Calculations on orthorhombic CoAgInSb (#31) with PBE yield a density of 8.223 g/cm³, a mean distance to the nearest neighbour of 2.632 Å, a lattice constant a of 3.150 Å, a lattice constant c of 7.066 Å and a mean distance from the In site to its 6 nearest neighbours of 2.848 Å.
With r2SCAN, we obtain for orthorhombic Na<sub>4</sub>Mg<sub>2</sub>SeS<sub>3</sub> (#38) a density of 2.065 g/cm³ and a mean distance to the nearest neighbour of 2.644 Å.
With rev-vdW-DF2, we obtain for trigonal Mg<sub>2</sub>Sb<sub>2</sub>O<sub>5</sub> (#164) a density of 5.229 g/cm³, a mean distance to the nearest neighbour of 2.188 Å, a lattice constant a of 3.278 Å, a lattice constant c of 12.70 Å and a mean distance from the Mg site to its 6 nearest neighbours of 2.209 Å.
When Fe (Fm-3m) is measured, a = 3.59 Å (γ, fcc). When Fe (bcc, Im-3m) is measured, the density is 7.8 g/cm³. With PBEsol, we obtain for cubic Fe (iron) (#225) (remark: doubtful) a density of 9.277 g/cm³, a mean distance to the nearest neighbour of 2.418 Å, a lattice constant a of 3.419 Å and a mean distance from the Fe site to its 12 nearest neighbours of 2.418 Å.
Calculations on cubic YLuO<sub>3</sub> (#221) with PBE yield a density of 7.092 g/cm³, a mean distance to the nearest neighbour of 2.263 Å, a lattice constant a of 4.180 Å and a mean distance from the Lu site to its 6 nearest neighbours of 2.090 Å.
Calculations on rhombohedral V<sub>3</sub>InO<sub>6</sub> (#146) with PBEsol yield a density of 5.746 g/cm³, a mean distance to the nearest neighbour of 1.985 Å, a lattice constant a of 5.128 Å, a lattice constant c of 13.85 Å and a mean distance from the V site to its 6 nearest neighbours of 2.010 Å.
In experiments on VSe2 (P-3m1), a = 3.356, c = 6.104 Å (1T trigonal, powder X-ray diffraction). With PBE+D3(BJ), we obtain for trigonal VSe<sub>2</sub> (vanadium diselenide) (#164) (remark: not the ground state) a density of 6.153 g/cm³, a mean distance to the nearest neighbour of 2.470 Å, a lattice constant a of 3.299 Å, a lattice constant c of 5.980 Å and a mean distance from the V site to its 6 nearest neighbours of 2.470 Å.
With PBE, we obtain for monoclinic In<sub>2</sub>GeSiO<sub>7</sub> (#6) a density of 5.210 g/cm³, a mean distance to the nearest neighbour of 1.770 Å, a lattice constant a of 5.105 Å and a lattice constant b of 7.779 Å.
With LDA, we obtain for tetragonal In<sub>2</sub>BSb<sub>3</sub> (#119) a density of 6.152 g/cm³, a mean distance to the nearest neighbour of 2.557 Å, a lattice constant a of 4.183 Å, a lattice constant c of 18.69 Å and a mean distance from the B site to its 4 nearest neighbours of 2.394 Å.
With PBEsol, we obtain for trigonal CdHgS<sub>2</sub> (#156) a density of 6.235 g/cm³, a mean distance to the nearest neighbour of 2.530 Å, a lattice constant a of 4.146 Å, a lattice constant c of 6.746 Å and a mean distance from the S site to its 4 nearest neighbours of 2.536 Å.
With rVV10, we obtain for trigonal W<sub>3</sub>Se<sub>4</sub>Te<sub>2</sub> (#156) a density of 8.956 g/cm³, a mean distance to the nearest neighbour of 2.632 Å, a lattice constant a of 3.428 Å, a lattice constant c of 20.45 Å and a mean distance from the W site to its 6 nearest neighbours of 2.656 Å.
With PBEsol, we obtain for zinc blende SiGe (+1.2% equibiaxial strain in (110)) a density of 3.867 g/cm³, a mean distance to the nearest neighbour of 2.406 Å, a shortest distance from Si to its first shell of neighbours of 2.406 Å, a longest distance from Si to its first shell of neighbours of 2.420 Å and a strain normal to the (110) plane of -0.531 %.
Calculations on tetragonal PbRuO<sub>3</sub> (#140) with r2SCAN yield a density of 9.554 g/cm³, a mean distance to the nearest neighbour of 2.113 Å, a lattice constant a of 5.548 Å, a lattice constant c of 8.046 Å and a mean distance from the Pb site to its 12 nearest neighbours of 2.806 Å.
Calculations on trigonal WPd<sub>2</sub>NiSi<sub>2</sub> (#156) with PBEsol yield a density of 10.65 g/cm³, a mean distance to the nearest neighbour of 2.523 Å, a lattice constant a of 4.218 Å, a lattice constant c of 5.175 Å and a mean distance from the W site to its 11 nearest neighbours of 2.677 Å.
With rVV10, we obtain for tetragonal CaSnO<sub>2</sub> (#99) a density of 4.401 g/cm³, a mean distance to the nearest neighbour of 2.238 Å, a lattice constant a of 4.022 Å, a lattice constant c of 4.449 Å and a mean distance from the Ca site to its 4 nearest neighbours of 2.274 Å.
With PBEsol, we obtain for HfSi2O6 (C222) a density of 3.599 g/cm³, a mean distance to the nearest neighbour of 1.656 Å, a lattice constant a of 5.186 Å, a lattice constant b of 9.834 Å, a lattice constant c of 5.983 Å and a mean distance from the Hf site to its 4 nearest neighbours of 1.932 Å.
With PBE, we obtain for monoclinic NbAlBi (#9) a density of 8.215 g/cm³, a mean distance to the nearest neighbour of 2.820 Å, a lattice constant a of 5.672 Å, a lattice constant b of 9.831 Å, a lattice constant c of 9.904 Å and a β of the conventional cell of 105.6 °.
With rev-vdW-DF2, we obtain for trigonal Pb<sub>4</sub>C<sub>3</sub>Ge (#156) a density of 8.887 g/cm³, a mean distance to the nearest neighbour of 2.371 Å, a lattice constant a of 3.889 Å, a lattice constant c of 13.38 Å and a mean distance from the Pb site to its first shell of neighbours of 2.347 Å.
Measurements on PbSnO3 (phase not stated) find a density of 8.1 g/cm³. With PBE, we obtain for cubic perovskite lead metastannate a density of 8.912 g/cm³, a mean distance to the nearest neighbour of 2.228 Å, a lattice constant a of 4.115 Å and a mean distance from the Sn site to its 6 nearest neighbours of 2.057 Å.
When CuAl (η, C2/m) is measured, the density is 5.31 g/cm³. With PBE, we obtain for cubic CuAl (#221) a density of 5.591 g/cm³, a mean distance to the nearest neighbour of 2.594 Å, a lattice constant a of 2.996 Å and a mean distance from the Al site to its 8 nearest neighbours of 2.594 Å.
With PBE+D3(BJ), we obtain for GeAsSbSe4 (R3m) a density of 6.125 g/cm³, a mean distance to the nearest neighbour of 2.723 Å, a lattice constant a of 3.900 Å, a lattice constant c of 36.12 Å and a mean distance from the As site to its 3 nearest neighbours of 2.690 Å.
When LaIn3 (Pm-3m) is measured, a = 4.739 Å. Calculations on cubic LaIn<sub>3</sub> (#221) with PBEsol yield a density of 7.709 g/cm³, a mean distance to the nearest neighbour of 3.327 Å, a lattice constant a of 4.704 Å and a mean distance from the La site to its 12 nearest neighbours of 3.327 Å.
Calculations on trigonal Zn<sub>6</sub>SSe<sub>2</sub>Te<sub>3</sub> (#156) with PBEsol yield a density of 5.452 g/cm³, a mean distance to the nearest neighbour of 2.458 Å, a lattice constant a of 4.108 Å, a lattice constant c of 20.11 Å and a mean distance from the Zn site to its 4 nearest neighbours of 2.518 Å.
Calculations on tetragonal TeSMo<sub>2</sub>O<sub>12</sub> (#107) with PBE yield a density of 3.630 g/cm³, a mean distance to the nearest neighbour of 1.709 Å, a lattice constant a of 7.020 Å, a lattice constant c of 10.09 Å and a mean distance from the S site to its 6 nearest neighbours of 1.927 Å.
Calculations on tetragonal Pr<sub>2</sub>NiO<sub>4</sub> (#139) with PBEsol yield a density of 7.703 g/cm³, a mean distance to the nearest neighbour of 2.134 Å, a lattice constant a of 3.846 Å, a lattice constant c of 11.79 Å and a mean distance from the Ni site to its 4 nearest neighbours of 1.923 Å.
As measured, unstrained Pd2Si (hexagonal, large cell, P-62m) has a density of 9.46 g/cm³. With PBEsol, we obtain for cubic Pd<sub>2</sub>Si (palladium silicide) (#225) (+0.5% equibiaxial strain in (001)) a density of 8.856 g/cm³, a mean distance to the nearest neighbour of 2.448 Å, a shortest distance from Pd to its first shell of neighbours of 2.448 Å, a longest distance from Pd to its first shell of neighbours of 2.448 Å and a strain normal to the (001) plane of -1.326 %.
With PBE+D3(BJ), we obtain for trigonal Al<sub>4</sub>TeSe<sub>2</sub>S (#156) a density of 3.514 g/cm³, a mean distance to the nearest neighbour of 2.472 Å, a lattice constant a of 3.770 Å, a lattice constant c of 16.34 Å and a mean distance from the Al site to its 4 nearest neighbours of 2.498 Å.
With PBE+D3(BJ), we obtain for VReS4 (P-3m1, trigonal) a density of 6.148 g/cm³, a mean distance to the nearest neighbour of 2.365 Å, a lattice constant a of 3.139 Å, a lattice constant c of 23.12 Å and a mean distance from the Re site to its 6 nearest neighbours of 2.395 Å.
With r2SCAN, we obtain for monoclinic W<sub>2</sub>VSi<sub>3</sub> (#8) a density of 9.940 g/cm³, a mean distance to the nearest neighbour of 2.480 Å, a lattice constant a of 8.825 Å, a lattice constant b of 3.260 Å, a lattice constant c of 6.026 Å and a β of the conventional cell of 104.3 °.
Calculations on TiHf2VO8 (P2) with PBEsol yield a density of 6.527 g/cm³, a mean distance to the nearest neighbour of 1.933 Å, a lattice constant a of 5.446 Å, a lattice constant b of 5.463 Å, a lattice constant c of 5.675 Å and a β of the conventional cell of 118.4 °.
Calculations on rhombohedral CSn<sub>3</sub>O<sub>8</sub> (#160) with PBEsol yield a density of 3.038 g/cm³, a mean distance to the nearest neighbour of 1.676 Å, a lattice constant a of 5.753 Å, a lattice constant c of 28.39 Å and a mean distance from the Sn site to its 4 nearest neighbours of 1.921 Å.
With r2SCAN, we obtain for monoclinic Mg<sub>2</sub>Bi<sub>2</sub>O<sub>7</sub> (#12) a density of 5.926 g/cm³, a mean distance to the nearest neighbour of 2.014 Å, a lattice constant a of 6.819 Å, a lattice constant b of 9.118 Å, a lattice constant c of 5.335 Å and a β of the conventional cell of 102.1 °.